First-principles data

Ti2WMoS2Se6 [Pmm2], (010)-plane biaxial strain: +1% / r2SCAN+D3(BJ) / softest optical mode frequency at q = 0 (negative if unstable): 22.68 cm⁻¹
L12 TaCo3 [Pm-3m] / vdW-DF-cx (remark: without LO-TO splitting) / highest-frequency Γ mode without LO–TO splitting: 269 cm⁻¹
ordered In0.25Al0.75 [Cmmm] / MACE-MPA-0 (machine-learned potential) / E_form: 0.15 eV/atom
RuPt2 [I4/mmm] / PBEsol (remark: without LO-TO splitting) / highest-frequency Γ mode without LO–TO splitting: 173 cm⁻¹
Cs3KAg2Sb2 [Pm] / PET-OMat-S+D3(BJ) (machine-learned potential) / compression modulus: 16 GPa
NaRuF6 [R-3], (0001)-plane biaxial strain: -1% / PBEsol (remark: doubtful: it relaxed to a cell whose proportions differ from the given one's by over 8%; without LO-TO splitting) / highest-frequency Γ mode without LO–TO splitting: 652 cm⁻¹
LaY2Cu [P4mm] / LDA / second-order elastic constant C33: 62.53 GPa / second-order elastic constant C44: 28.79 GPa / Poisson's ratio (Hill): 0.307 / longitudinal wave velocity of the polycrystalline aggregate: 3.597 km s⁻¹ / S-wave velocity of the polycrystalline material: 1.897 km s⁻¹ / Debye temperature from elastic constants: 213.8 K
GaAl2Sb3 [I-4m2], at 1.5 GPa / PBEsol / V/N: 28.3 Å^3/atom
Sn2TiS3Se3 [P3m1], at 2 gigapascals / PBEsol+DMFT / highest long-lived on-site d-electron moment in the paramagnetic (PM) phase: 0.031 μB / highest instantaneous on-site magnetic moment of the d electrons: 1.438 μB
CaRhCoP2 [I-4m2], shear strain of +4.5% between the [110] and [001] directions / r2SCAN+rVV10 / net magnetic moment μ: 0.24 μB per atom
InAlCl6 [C2], -0.5% biaxial strain in the (001) plane / vdW-DF-cx / E_strain: 0.270 meV/atom / mean in-plane stress σ_∥ (positive = tensile): -0.362 GPa
Y6BiO12 [R-3], ε_[0001] = -1.6%, uniaxial / PBEsol / D(E) averaged from about 0.4 eV below to about 0.4 eV above E_F: 0.573 states/eV per atom / E_strain: 2.284 meV/atom / uniaxial stress σ (positive in tension): -3.356 GPa
BeZnGe2Bi4 [I-4] / PBEsol / V/N: 29.4 Å^3/atom
ScZrSnC [P63mc] / r2SCAN / V/N: 18.1 Å^3/atom
ZnS [P3m1], (11-20)-plane biaxial strain: +2% / r2SCAN / V/N: 20.1 Å^3/atom; vs experiment: unstrained ZnS (10-layer polytype, P63mc): volume 19.76 Å³/atom (diffraction)
K2AgF5 [P4/mmm] / PET-MAD-S 1.6 (machine-learned potential) / Hill shear modulus: 4.34 GPa / Young's modulus (Voigt–Reuss–Hill average): 12.27 GPa / second-order elastic constant C11: 39.05 GPa / second-order elastic constant C12: 7.13 GPa / second-order elastic constant C13: 17.67 GPa / second-order elastic constant C33: 64.72 GPa